Calculated properties

Compound	Symmetry	System	Method	Remark	Result	expt.
ordered HfSn0.5Si0.5O4	#7	m/n superlattice, m = 2, n = 2	DFT (PBE)	-	ΔHf -2.66 eV atom⁻¹	-
RhNiCu	P3m1	-	PET-OMat-S (machine-learned potential)	-	ΔHf 0.07 eV atom⁻¹	-
LaGdPt2Bi2	#115	m/n superlattice, m = 1, n = 1	DFT (r2SCAN)	doubtful: it includes the strain energy of another functional's geometry	ΔHf -1.14 eV atom⁻¹	-
SnSTe	-	ultrathin sheet	r2SCAN+rVV10	-	theoretical electronic band gap 0.00 eV	-
ordered GaAs0.5P0.5	#115	m/n superlattice, m = 3, n = 3	DFT (PBE)	-	Debye temperature from elastic constants 370.6 K	-
AsSbSe2Te	-	ultrathin sheet, bilayer, one layer rotated by 180°, Se directly above As	PBE+D3	doubtful	ionization potential (IP) 5.09 eV	-
FeMoCo3Pt3	P-4m2	1 + 1 superlattice	SevenNet-l3i5 (machine-learned potential)	-	atomic volume 13.2 Å³ per atom	-
CrMoN2	#156	m/n superlattice, m = 2, n = 2	vdW-DF	doubtful: it includes the strain energy of another functional's geometry	ΔHf -0.53 eV atom⁻¹	-
CuPt-ordered GaSb0.5As0.5	-	-	DFT (PBE)	-	atomic volume 27.2 Å³ per atom	-
WSe2	-	sheet, two layers, turned 180°, Se over a hollow	PW91	-	ionization potential (IP) 5.07 eV	-
Cu2MnSnSe2S2	#113	m/n superlattice, m = 2, n = 2	DFT (PBE)	-	theoretical electronic band gap 0.00 eV	-
ordered Na0.5Li0.5BiTe2	#119	m/n superlattice, m = 1, n = 1	r2SCAN+rVV10	doubtful	hole eff. mass (directional harmonic avg.) 0.605 m_e	-
Cs2SnGeI4Br2	Pmmm	1 + 1 superlattice	DFT (PBEsol)	-	hole eff. mass (directional harmonic avg.) 0.321 m_e	-
Ruddlesden–Popper Li2SrNb2O7	#139	-	SevenNet-l3i5 (machine-learned potential)	-	ΔHf -2.61 eV atom⁻¹	-
InAl3As2P2	Amm2	3 + 3 superlattice	GFN1-xTB (tight binding)	-	atomic volume 22.6 Å³ per atom	-
rutile NbO2	-	-	DFT (PBEsol)	-	atomic volume 11.6 Å³ per atom	NbO2 (I41/a): volume = 11.68 Å³/atom (diffraction)